Simulation summary

* pyrophanite (MnTiO₃): revPBE+D3 (remark: D3 may have made this false) computed band-gap energy 1.52 eV
* gillespite I (BaFeSi₄O₁₀): r2SCAN meta-GGA computed band-gap energy 2.13 eV
* calcite-type FeBO3 (space group R-3c): BEEF-vdW computed band-gap energy 0.98 eV
* defect chalcopyrite HgIn₂Se₄: HSE06+D3 computed band-gap energy 1.47 eV; vs experiment: band gap 1.45 eV
* rock-salt PbSe (space group Fm-3m): r²SCAN0 computed band-gap energy 1.52 eV; vs experiment: band gap 0.26 eV (rocksalt, direct)
* Bi2 Br9 Cs3 (space group P3̄m1), on the r2SCAN+rVV10 structure: LAK computed band-gap energy 3.01 eV; vs experiment: optical gap 2.6 eV (trigonal layered perovskite derivative, powder, UV-vis diffuse reflectance)
* double perovskite Ba₂MgWO₆ (space group Fm3̄m): PBE0 computed band-gap energy 5.18 eV
* buetschliite (K₂Ca(CO₃)₂): HSE06+D3 computed band-gap energy 6.41 eV